Computed values

Within r2SCAN, the (121) surface of TlNi4O8 [I4/m] is found to have an E_vac − EF of 5.44 eV.

LaYZnGaGeAsO2 [No. 160] was studied in r2SCAN+rVV10, where its density equals 6.09 g/cc and its cohesive energy equals 5.18 eV per atom.

Within r2SCAN+rVV10, Pd2SnS6 [No. 164] is found to have a shear modulus G of 23 GPa and an E of 58 GPa.

orthorhombic InS was studied in r2SCAN+rVV10, where its cell volume per atom equals 23.8 Å³/atom. In experiments on InS (Pnnm), the volume is 23.29 Å³/atom (diffraction).

the (110) YTaRhIrSb2 surface [No. 24] was studied in r2SCAN (remark: may be polar), where its surface formation energy equals 1.66 J/m^2.

TaMoO4 [I41md] (temperature: 300) was studied in Boltzmann equation in r2SCAN+U (remark: without scattering by spins), where its average lattice thermal conductivity at 300 K (r2SCAN+U) equals 16.4 W/m·K, its κ_lat along the lowest-conductivity axis (T = 300 K, BTE, r²SCAN+U) equals 14.97 W/m·K and its κL,max/κL,min at 300 K from the r²SCAN+U phonon BTE equals 1.28.

VO2F [No. 55] was studied in r2SCAN+U, of the electrons alone, at long wavelengths, where its refractive index anisotropy (Δn) equals 0.763 and its refractive index n equals 1.985.

Al2TiO5 [No. 62] was studied in HSE06, where its calculated band gap equals 4.78 eV.

Within r2SCAN+rVV10, Sr4SnBi4 [No. 218] is found to have a heat of formation of -0.88 eV per atom.

Within optB86b-vdW, Hf2MoTe2 [No. 139] is found to have a heat of formation of -0.54 eV per atom.

Ti2GeO6 [No. 136] was studied in HSE06, where its calculated band gap equals 2.97 eV.

Within r2SCAN, Ti4MoN3 [No. 63] is found to have a calculated band gap of 0.00 eV.

Ta4ReSi2As [I4/mcm] was studied in PBEsol, where its net magnetic moment μ equals 0.00 μB/atom.

Within HSE06, Ba2InVO6 [No. 99] is found to have a calculated band gap of 3.32 eV.

Within HSE06, ScOF [No. 29] is found to have a calculated band gap of 6.36 eV.

Within HSE06, RbNa2Sc(PO4)2 [No. 164] is found to have a calculated band gap of 6.15 eV.

MgCo2B2 [No. 139] was studied in r2SCAN, where its heat of formation equals -0.23 eV per atom.

Within HSE06+D3, K2Li2BaBi2 [No. 166] is found to have a net magnetic moment μ of 0.00 μB/atom.

Within r2SCAN, SrCu2Si2 [No. 139] is found to have a cell volume per atom of 17.2 Å³/atom. Experiment gives it a volume of 17.64 Å³/atom (diffraction).

Ca3Ta2Nb4O12 [No. 25] (pair: Nb Ta) was studied in PET-MAD, in a cluster expansion on structures that the potential relaxed and DFT didn't (remark: not scaled to DFT), where its antisite defect fraction xAS(1000 K) from a DFT-scaled MLFF cluster expansion equals 65.6 % and its ordering energy from an MLIP-based cluster expansion, scaled to DFT equals -1 meV atom⁻¹.

Within r2SCAN, hexagonal La2O3 [No. 164] is found to have a total (electronic + ionic) dielectric constant of 26.1. Experimentally, La2O3 (P-3m1) has a static permittivity of 30 (hexagonal).

Within r2SCAN+rVV10, LiSi3As3 [Pnma] is found to have a cell volume per atom of 23.1 Å³/atom.

CoMn2N3 [No. 44] was studied in r2SCAN, where its hyperbolic window width ΔE equals 0.00 eV, its chroma C* equals 4, its L* colour parameter equals 75, its CIE a* equals 0.00, its b* component in CIE L*a*b* color space equals -4 and its lowest principal plasma energy equals 2.86 eV.

MgB6 [No. 99] was studied in a learned potential, on a structure that the potential relaxed and DFT didn't, where its volume after relaxation with a machine-learning interatomic potential instead of DFT equals 10.17 Å³/atom, its formation energy from a machine-learning potential on its own relaxed structure without DFT relaxation equals -0.048 eV per atom and its MLIP energy above competing phases (MLIP-relaxed structure, no DFT relaxation) equals 108 meV atom⁻¹.